CaAl2O4 [Fd-3m, cubic] by r²SCANh => V/N 10.7 Å³ per atom [experimental value: CaAl2O4 (P21/c): volume = 12.76 Å³/atom (diffraction)]
Mn4Ni3Pt [I4/mmm, tetragonal] by r²SCAN => V/N 12.7 Å³ per atom
Rb2PdF5 [P4/mmm, tetragonal] by r²SCAN => V/N 19.3 Å³ per atom
NiTa3O8 [Amm2, orthorhombic] by GGA-PBE => V/N 11.5 Å³ per atom